Calculated properties

- GaAg<sub>2</sub>Ba (#166): DFT (PBEsol) mean atomic volume 25.6 Å³ per atom
- AuCuSc<sub>4</sub>Hf<sub>2</sub> (#47), 1/1 superlattice: DFT (PBEsol) mean atomic volume 19.9 Å³ per atom
- Rb2Pt3S4 (Fmmm): optB88-vdW mean atomic volume 24.7 Å³ per atom; vs experiment: volume 25.59 Å³/atom (diffraction)
- TiCr<sub>2</sub>Te<sub>4</sub> (#12): r2SCAN meta-GGA mean atomic volume 25.4 Å³ per atom
- Ti<sub>3</sub>S (#63): r2SCAN meta-GGA mean atomic volume 15.0 Å³ per atom
- ordered ZnS<sub>0.5</sub>Te<sub>0.5</sub> (#122): r2SCAN meta-GGA mean atomic volume 23.7 Å³ per atom
- Ir<sub>3</sub>Cr (#221): DFT (PBEsol) mean atomic volume 13.5 Å³ per atom
- ordered AlSe<sub>0.5</sub>S<sub>0.5</sub> (#65), 1/1 superlattice: DFT (PBEsol) mean atomic volume 18.5 Å³ per atom
- Al<sub>2</sub>Ag<sub>3</sub>Cu<sub>3</sub> (#11), 2/2 superlattice: r2SCAN+rVV10 mean atomic volume 14.3 Å³ per atom
- CrB-type yttrium monosilicide: PET-OMAD-S (machine-learned potential) mean atomic volume 21.0 Å³ per atom
- Sr6SeTeS4 (C2, No. 5): r2SCAN meta-GGA mean atomic volume 29.8 Å³ per atom
- K4ZnCdPbSn (Cm): DFT (PBEsol) mean atomic volume 35.9 Å³ per atom
- AlTi<sub>2</sub>HfN (#63): HISS mean atomic volume 14.5 Å³ per atom
- rock-salt TaC (Fm-3m): r2SCAN+rVV10 mean atomic volume 11.0 Å³ per atom; vs experiment: volume 11.04 Å³/atom (diffraction)
- Zr<sub>2</sub>SrBaAs<sub>4</sub> (#187), 1/1 superlattice: TM mean atomic volume 25.2 Å³ per atom
- GaAlFe<sub>2</sub>Co<sub>4</sub> (#59), 2/2 superlattice: DFT-LDA mean atomic volume 10.8 Å³ per atom